DFT results

| formula | space group | case | method | remark | result | expt. |
|---|---|---|---|---|---|---|
| α-PbO2-type SnO2 | Pbcn | - | r²SCAN | - | Voigt–Reuss–Hill shear modulus 91.48 GPa; polycrystalline Young's modulus (Hill) 238.1 GPa; total energy with respect to the rutile-type structure 16.81 meV per atom | SnO2 (P42/mnm): shear modulus = 98 GPa (polycrystal, 293 K), Young's modulus = 233 GPa |
| In₄ZnCdO₈ | F4̄3m, no. 216 | - | GGA-PBE | - | Voigt–Reuss–Hill shear modulus 49.00 GPa; polycrystalline Young's modulus (Hill) 130.5 GPa; single-crystal elastic constant C11 176.3 GPa; single-crystal elastic constant C12 105.5 GPa; single-crystal elastic constant C44 60.90 GPa | - |
| KMgSb | P4/nmm | - | PET-OMat-S (machine-learned potential) | - | Voigt–Reuss–Hill shear modulus 13.97 GPa; polycrystalline Young's modulus (Hill) 34.56 GPa; single-crystal elastic constant C11 50.83 GPa; single-crystal elastic constant C12 7.61 GPa; single-crystal elastic constant C13 12.57 GPa; single-crystal elastic constant C33 32.43 GPa | - |
| δ′-NbN | P6₃/mmc, no. 194 | starting prototype: NiAs | PET-OMat-S (machine-learned potential) | - | Voigt–Reuss–Hill shear modulus 178.2 GPa; polycrystalline Young's modulus (Hill) 445.9 GPa; single-crystal elastic constant C11 477.2 GPa; single-crystal elastic constant C12 193.8 GPa; single-crystal elastic constant C13 170.9 GPa; single-crystal elastic constant C33 694.5 GPa | NbN (hexagonal epsilon, P63/mmc): Young's modulus = 510 GPa (ceramic, 300 K, ultrasonic measurements); NbN (hexagonal epsilon-NbN, P63/mmc): shear modulus = 200.5 GPa (ceramic, 300 K, ultrasonic interferometry) |
| Hf2Mo3C5 | R-3m | - | PET-MAD-S 1.6 (machine-learned potential) | - | Voigt–Reuss–Hill shear modulus 147.3 GPa; polycrystalline Young's modulus (Hill) 374.0 GPa; single-crystal elastic constant C11 469.0 GPa; single-crystal elastic constant C12 188.1 GPa; single-crystal elastic constant C13 174.6 GPa; single-crystal elastic constant C33 421.0 GPa | - |
| SnSi₃O₈ | C2, no. 5 | - | GGA-PBE | - | Voigt–Reuss–Hill shear modulus 23.45 GPa; polycrystalline Young's modulus (Hill) 41.73 GPa | - |
| BaGa2 | P4/nmm | - | PET-OMAD-S (machine-learned potential) | - | Voigt–Reuss–Hill shear modulus 14.70 GPa; polycrystalline Young's modulus (Hill) 36.65 GPa; single-crystal elastic constant C11 44.07 GPa; single-crystal elastic constant C12 14.57 GPa; single-crystal elastic constant C13 16.56 GPa; single-crystal elastic constant C33 34.38 GPa | - |
| SnGe | P6₃mc, no. 186 | - | DFT-LDA | - | Voigt–Reuss–Hill shear modulus 33.57 GPa; polycrystalline Young's modulus (Hill) 84.22 GPa; single-crystal elastic constant C11 106.2 GPa; single-crystal elastic constant C12 38.23 GPa; single-crystal elastic constant C13 25.05 GPa; single-crystal elastic constant C33 125.6 GPa | - |
| Hf₂PbBaO₆ | Pmm2, no. 25 | - | MACE-MPA-0 (machine-learned potential) | - | Voigt–Reuss–Hill shear modulus 79.09 GPa; polycrystalline Young's modulus (Hill) 202.4 GPa; Poisson's ratio νH in the Hill approximation 0.279; longitudinal acoustic velocity (polycrystalline average) 5.366 km/s; S-wave velocity of the polycrystalline material 2.969 km/s; Debye temperature ΘD from the average sound velocity 401.5 K | - |
| SnPb₃Te₄ | Cmmm, no. 65 | - | r²SCAN | - | Voigt–Reuss–Hill shear modulus 27.23 GPa; polycrystalline Young's modulus (Hill) 67.31 GPa; Poisson's ratio νH in the Hill approximation 0.236; longitudinal acoustic velocity (polycrystalline average) 3.224 km/s; S-wave velocity of the polycrystalline material 1.896 km/s | - |
| ZnO | P42/mnm | - | WC | - | Voigt–Reuss–Hill shear modulus 35.57 GPa; polycrystalline Young's modulus (Hill) 98.07 GPa; single-crystal elastic constant C11 151.8 GPa; single-crystal elastic constant C12 109.5 GPa; single-crystal elastic constant C13 123.7 GPa | ZnO (P63mc): Young's modulus = 120 GPa (303 K); ZnO (wurtzite, P63mc): shear modulus = 44 GPa (ceramic) |
| Bi₃Ga₂In | P3m1, no. 156 | - | PET-OMAD-S (machine-learned potential) | - | Voigt–Reuss–Hill shear modulus 14.96 GPa; polycrystalline Young's modulus (Hill) 39.60 GPa; single-crystal elastic constant C11 59.87 GPa; single-crystal elastic constant C12 27.51 GPa; single-crystal elastic constant C13 23.70 GPa; single-crystal elastic constant C33 68.27 GPa | - |
| Ag₂Co | P3̄m1, no. 164 | - | SevenNet-0 (machine-learned potential) | not the ground state | Voigt–Reuss–Hill shear modulus 27.81 GPa; polycrystalline Young's modulus (Hill) 76.62 GPa; single-crystal elastic constant C11 195.2 GPa; single-crystal elastic constant C12 119.7 GPa; single-crystal elastic constant C13 61.43 GPa; single-crystal elastic constant C33 120.3 GPa | - |
| In₃P₂As | Imm2, no. 44 | - | GGA-PBEsol | - | Voigt–Reuss–Hill shear modulus 30.32 GPa; polycrystalline Young's modulus (Hill) 78.33 GPa; Poisson's ratio νH in the Hill approximation 0.292; Vickers hardness (empirical model) 4.578 GPa; longitudinal acoustic velocity (polycrystalline average) 4.513 km/s | - |
| Cs2AuBiBr6 | P4/mmm | - | WC | - | Voigt–Reuss–Hill shear modulus 9.36 GPa; polycrystalline Young's modulus (Hill) 25.13 GPa; single-crystal elastic constant C11 62.89 GPa; single-crystal elastic constant C12 11.85 GPa; single-crystal elastic constant C13 12.41 GPa; single-crystal elastic constant C33 43.41 GPa | - |
| Pd | Fm-3m | - | SevenNet-0 (machine-learned potential) | - | Voigt–Reuss–Hill shear modulus 44.51 GPa; polycrystalline Young's modulus (Hill) 122.5 GPa; single-crystal elastic constant C11 192.3 GPa; single-crystal elastic constant C12 150.1 GPa; single-crystal elastic constant C44 72.93 GPa; Poisson's ratio νH in the Hill approximation 0.376 | shear modulus = 44 GPa (fcc), Young's modulus = 113 GPa (fcc), C11 = 227.1 GPa (single crystal, 300 K), C12 = 173 GPa (single crystal, 298 K), C44 = 71.73 GPa (single crystal, 300 K), Poisson's ratio = 0.39 (fcc, 298 K, annealed) |